Calculated properties

Formula; Space group; Case; Theory; Remark; Result; lab value
AgCu3; Pmmm; -; DFT-HSE06; doubtful; avg. Fermi velocity vF 12.87 10⁵ m/s; -
CsRbBr2F2; I4mm; at 2 GPa; B3LYP+SOC; -; computed band gap 3.9 eV; -
tetragonal ordered AlP0.2Sb0.8; I-4; -1.2% equibiaxial strain in (001); LAK; -; "energy difference ΔE with respect to the unstrained lattice 2.581 meV atom⁻¹; mean in-plane stress σ∥ (positive = tensile) -1.233 GPa"; -
TaCu; P-6m2; -; DFT (LDA); -; "ρλ perpendicular to the c-axis 8.764 10⁻¹⁶ Ω m²; out-of-plane (c-axis) ρλ product 9.595 10⁻¹⁶ Ω m²"; -
trigonal Sr2Au; P-3m1; -; DFT-PBEsol; -; "mean density of states in a window of roughly ±0.4 eV centred on EF 0.742 states/eV per atom; maximum zone-centre phonon frequency ω_max of the modelled cell 114.2 cm-1"; -
hexagonal BaCaOTe; P63mc; -; BEEF-vdW; -; Debye temperature from elastic constants 195.2 K; -
tetragonal ordered Ca0.8Sr0.2O; I4/m; -; TPSS; doubtful; harmonic mean of the directional hole effective masses 0.851 m_e; -
tetragonal NbAu2; I4/mmm; -; MACE-MPA-0 (machine-learned potential); -; lowest optical phonon frequency at Γ (imaginary shown as negative) 118.2 cm-1; -
rhombohedral Ge9Si5; R3m; -; PET-OMAD-S (machine-learned potential); -; "lowest optical phonon frequency at Γ (imaginary shown as negative) 38.55 cm-1; mean phonon thermal conductivity κph at a temperature of 300 K 33.55 W/mK; phonon thermal conductivity perpendicular to the c-axis at 300 K 38.24 W/mK; lattice thermal conductivity in the c direction at 300 K 24.16 W/mK; isotopically pure lattice thermal conductivity κ_pure at 300 K, averaged over x, y and z 38.21 W/mK"; -
YRhH6; R-3m; -; DFT-PBEsol; -; Debye temperature from elastic constants 518.0 K; -
rhombohedral In4GaP4Sb; R3m; -; mTASK; -; computed band gap 0.0 eV; -
tetragonal YTaAs; I4/mmm; +1.5% equibiaxial strain in (001); PET-OMAD-S (machine-learned potential); -; lowest optical phonon frequency at Γ (imaginary shown as negative) 108.1 cm-1; -
rhombohedral ordered Sc0.5In0.5N; R3m; -; PET-MAD-S 1.6+D3(BJ) (machine-learned potential); without LO-TO splitting; highest optical phonon frequency at Γ 584 cm-1; -
tetragonal IrSn2; I4/mcm; -; DFT-PBEsol; -; E_form -0.3 eV/atom; -
LiNbO2; P63/mmc; -2% uniaxial strain along [11-20]; GW (G0W0 from HSE06); -; computed lowest direct bandgap 2.588 eV; -
MnCdZnO3; P-3m1; -; DFT (LDA); "not the ground state; doubtful: it includes the strain energy of another functional's geometry"; E_form -1.3 eV/atom; -
BaSr3Ag4Sb4; C2/m; -; PET-OMat-S (machine-learned potential); without LO-TO splitting; highest optical phonon frequency at Γ 153 cm-1; -
beta-cristobalite AlPO4; F-43m; -; DFT-r2SCAN; -; volume per atom 18 Å³/atom; AlPO4 (P3121): volume 12.86 Å³/atom (diffraction)
monoclinic PtPdSn; C2/m; -; DFT-r2SCAN; -; "calculated density 13.58 g/cc; average distance from each atom to its closest neighbor 2.734 Å; unit-cell edge length a 9.522 Å; lattice constant b 3.973 Å; cell parameter along the c axis 5.584 Å; interaxial angle β in the conventional cell 103.3 degrees"; -
tetragonal ordered Mg0.5Cd0.5Se; P4/mmm; -; rev-vdW-DF2; without LO-TO splitting; highest optical phonon frequency at Γ 175 cm-1; -
tetragonal ordered In0.5Ga0.5As; P4/nmm; -; DFT-PBEsol; -; volume per atom 21 Å³/atom; -
tetragonal Ca3CuSn2; P4/mmm; -; DFT-HSE06; -; lowest optical phonon frequency at Γ (imaginary shown as negative) 54.90 cm-1; -
Li2RaGeSe4; I-42m; -0.8% biaxial strain in the (001) plane; DFT-PBEsol; -; "energy difference ΔE with respect to the unstrained lattice 0.679 meV atom⁻¹; mean in-plane stress σ∥ (positive = tensile) -0.530 GPa"; -
trigonal Ga6PAs4Sb; P3m1; -; DFT-PBEsol; -; lowest optical phonon frequency at Γ (imaginary shown as negative) 33.80 cm-1; -
trigonal NbWSSe3; P3m1; -; HSE06+D3(BJ); -; lowest optical phonon frequency at Γ (imaginary shown as negative) 31.28 cm-1; -
1T-HfSe2; -; strained +5.4% in shear between [1-100] and [11-20]; HSEsol; -; computed lowest direct bandgap 1.730 eV; unstrained HfSe2 (1T, P-3m1): smallest direct gap 2.02 eV (reflectivity)
ZnAl2O4; Imma; -; DFT-PBEsol; -; E_form -2.6 eV/atom; ZnAl2O4 (cubic, Fd-3m): formation enthalpy -2071.1 kJ/mol (298 K)
orthorhombic Au3Zn; Cmmm; -; r²SCAN+D3(BJ)-ATM+SOC; doubtful: it relaxed to a cell whose proportions differ from the given one's by over 8%; E_form -0.1 eV/atom; -
rhombohedral Y2PbSnO6; R-3; -; DFT-r2SCAN; -; volume per atom 15 Å³/atom; -
rhombohedral AgInGe2O6; R3; -; DFT-PBEsol; -; incompressibility 166 GPa; -
tetragonal BaZrCu; P4/nmm; -; DFT-r2SCAN; doubtful; Drude plasma energy ħω_p along the c axis 2.317 eV; -
ZnLaScCd; I-4m2; on the lattice of MgLaScCd; HSE03; -; computed band gap 0.0 eV; -